First-principles data

| crystal | space group | case | method | remark | mean atomic volume [Å^3/atom] | experiment |
|---|---|---|---|---|---|---|
| W<sub>2</sub>CrFe | Fm-3m | - | PBEsol | - | 13.3 | - |
| rhombohedral BiAlO3 | R3c | - | r2SCAN | - | 11.1 | - |
| InBiTe<sub>2</sub> | R3m | - | r2SCAN | - | 35.6 | - |
| tetragonal lead titanate | P4mm | uniaxially strained by -3.6% along [100] | MS-B86bl | - | 14.0 | unstrained PbTiO3 (P4mm): volume 12.62 Å³/atom (298 K, diffraction) |
| InB<sub>3</sub>N<sub>3</sub>As | R3m | - | PET-OMAD-S (machine-learned potential) | - | 10.0 | - |
| W<sub>2</sub>MoPt | Pmmm | - | r2SCAN+rVV10 | - | 15.5 | - |
| Sn<sub>3</sub>SiO<sub>8</sub> | Immm | - | PET-OMAD-S (machine-learned potential) | - | 11.1 | - |
| fluorite-type mercuric fluoride | - | - | r2SCAN | - | 14.3 | volume 14.17 Å³/atom (diffraction) |
| FeIn | Pm-3m | - | r2SCAN | - | 16.2 | - |
| Ba<sub>2</sub>SrCu<sub>3</sub>O<sub>6</sub> | C2/m | under biaxial strain of +2.4% in the (100) plane | HSE06 | - | 14.9 | - |
| Hf<sub>2</sub>N (dihafnium nitride) | I4<sub>1</sub>/amd | - | r2SCAN | - | 15.5 | - |
| In3Al2AsSb4 | R3m | - | r2SCAN | - | 31.4 | - |
| CaIn<sub>3</sub> | Fm-3m | - | PET-OMAD-S (machine-learned potential) | - | 26.0 | - |
| NbO (niobium monoxide) | Pm-3m | uniaxially strained by +1% along [111] | PET-MAD-S 1.6 (machine-learned potential) | - | 12.6 | unstrained NbO (Pm-3m): volume 12.44 Å³/atom (diffraction) |
| BaFeRhP<sub>2</sub> | I-4m2 | - | r2SCAN | - | 18.9 | - |
| HfRuCuSi<sub>2</sub> | I-4m2 | under biaxial strain of +2.25% in the (001) plane | r2SCAN | - | 14.8 | - |
| VRe | Pm-3m | - | optB88-vdW | - | 14.1 | - |
| HgPtCl<sub>6</sub> | C2/m | uniaxially strained by -1.5% along [001] | r2SCAN+D3(BJ) | - | 24.4 | - |
| NaAlSe<sub>2</sub> | C2/c | under biaxial strain of +0.8% in the (001) plane | PET-OMat-S+D3(BJ) (machine-learned potential) | doubtful: it relaxed to a cell whose proportions differ from the given one's by over 8% | 23.4 | - |
| Ga<sub>2</sub>AlPSb<sub>2</sub> | I-4m2 | - | OFR2 | - | 25.6 | - |
| Cd<sub>2</sub>Hg<sub>2</sub>ZnTe<sub>5</sub> | Imm2 | - | PET-OMat-S (machine-learned potential) | - | 35.1 | - |
| Cs<sub>2</sub>Ag<sub>2</sub>TiS<sub>4</sub> | C222 | - | LDA | - | 25.6 | Cs2Ag2TiS4 (P42/mcm): volume 27.35 Å³/atom (153 K, diffraction) |
| NaTaOCl<sub>4</sub> | C2 | - | rVV10 | - | 22.5 | - |
| Rb<sub>2</sub>ThAu<sub>2</sub>Se<sub>4</sub> | C2/m | - | PET-MAD-S 1.6 (machine-learned potential) | - | 28.8 | - |
| AlB<sub>2</sub>N<sub>3</sub> | P3m1 | - | rSCAN | - | 7.4 | - |
| ordered Zn0.2Cd0.8S0.2Se0.2Te0.6 | Cm | - | MACE-MPA-0 (machine-learned potential) | - | 31.4 | - |
| La<sub>3</sub>YLu<sub>2</sub>Sb<sub>3</sub>Bi<sub>3</sub> | Cm | - | HSE06 | - | 32.5 | - |
| Pt<sub>2</sub>CuAl | P4/mmm | - | r2SCAN | - | 13.8 | - |
| LaYGaIn | F-43m | - | OFR2 | - | 25.9 | - |
| Mg<sub>2</sub>HgBN<sub>3</sub> | P6<sub>3</sub>/mmc | - | r2SCAN | - | 14.2 | - |
| Zn3SnS4 | I-42m | - | r2SCAN | - | 22.5 | - |
| SrBeSbH | P3m1 | - | r2SCAN+rVV10 | - | 19.0 | - |